DFT results

[HSE06@PBE] β-quartz GeO2: theoretical band gap = 4.86 eV; vs observed: GeO2 (rutile, P42/mnm): band gap 4.68 eV
[HSE06] Ge3In2O6 (space group I4/mmm): theoretical band gap = 1.73 eV
[HSE06@PBE] rock-salt BaSe: theoretical band gap = 2.71 eV; vs observed: band gap 3.6 eV
[r²SCANh] Sc2TiSiO7 (space group Cm): theoretical band gap = 5.42 eV
[PBEsol] GaSiGe2 (space group P2): theoretical band gap = 0.00 eV
[MS2] B2NP (space group R3m): theoretical band gap = 0.73 eV
[WC+U] LiLa2FeO6 (space group R-3), +2.4% biaxial strain in the (0001) plane: theoretical band gap = 1.35 eV
[PW91] PdPtSbBi (space group P3m1), +5.4% shear strain between [11-20] and [0001]: theoretical band gap = 0.00 eV
[r²SCAN+rVV10] FHg2P (space group R3m), under 6 GPa pressure: theoretical band gap = 0.00 eV
[HSE06] O5TaV (space group P2/m), under 10 GPa pressure: theoretical band gap = 1.64 eV
[HSE06@PBE] colquiriite AlCaF6Li, +1.5% (0001) biaxial strain: theoretical band gap = 10.04 eV; vs observed: unstrained AlCaF6Li (P-31c): band gap 12.65 eV (single crystal, synchrotron VUV reflection and luminescence excitation spectra)
[HSE03] As3GaIn3Sb (space group Pm), -1.5% (001) biaxial strain (remark: doubtful: the step to a band edge, which was taken from another method's bands, may not hold here): theoretical band gap = 0.00 eV
[PBEsol] Ba2H3NSe6 (space group P-62m) (remark: doubtful: the gap is so narrow that the bands may be crossed or inverted): theoretical band gap = 0.04 eV
[LAK] InO4ScZn (space group R3m): theoretical band gap = 2.38 eV
[GW (G0W0 from PBE)] bromellite (BeO): theoretical band gap = 10.15 eV; vs observed: band gap 10.6 eV (wurtzite)
[r²SCAN] B1 LaP, shear strain of +3.6% between the [110] and [001] directions: theoretical band gap = 0.00 eV
[PBE] Ag2O7P2Pd (space group C2/c), +1% (010) biaxial strain: theoretical band gap = 1.10 eV
[HSE06] AlGaN2 (space group P3m1): theoretical band gap = 4.41 eV
[PBEsol] AlGaInN3 (space group P3m1), -1.5% (11-20) biaxial strain: theoretical band gap = 1.20 eV
[HSE06@PBE] ferroelectric LiNbO3 (space group R3c), uniaxially strained by -0.5% along [11-20]: theoretical band gap = 5.46 eV; vs observed: unstrained LiNbO3 (R3c): band gap 4.0 eV (approximate)
[PBE] AgCu5Sb2 (space group Amm2), +1% (001) biaxial strain: theoretical band gap = 0.00 eV
[HSE06@PBE] AlBiO3 (space group R3m): theoretical band gap = 4.10 eV
[PBE0@PBE] GeO4Zr (space group Cmmm), uniaxially strained by +1% along [010]: theoretical band gap = 3.98 eV
[HSE06@PBE] AlAs3Ga5P3 (space group Cm): theoretical band gap = 1.87 eV
[r²SCAN] Hf2O9SnSr3 (space group P4/mmm), shear strain of +5.4% between the [110] and [001] directions: theoretical band gap = 3.30 eV
[PBE] CuHg2Ni (space group P4/mmm): theoretical band gap = 0.00 eV
[PBEsol] Bi2GeTe4, 2D sheet, uniaxially strained in-plane by +1%, normal to a shortest lattice vector, remaining dimensions unchanged: theoretical band gap = 0.21 eV
[vdW-DF2] AlInN6Sc4 (space group Cm), shear strain of +1.8% between the [100] and [010] directions: theoretical band gap = 1.06 eV
[PBE] AgLiNd2P4 (space group P-4m2): theoretical band gap = 0.00 eV
[LDA] GeSeSnTe (space group R3m), +3% uniaxial deformation along [0001], cell otherwise fixed: theoretical band gap = 0.32 eV
[PBEsol] TiTaGe2Si2 (space group F222), -2.25% uniaxial strain along [100]: theoretical band gap = 0.00 eV
[r²SCAN] MoS2, 2D sheet: theoretical band gap = 1.69 eV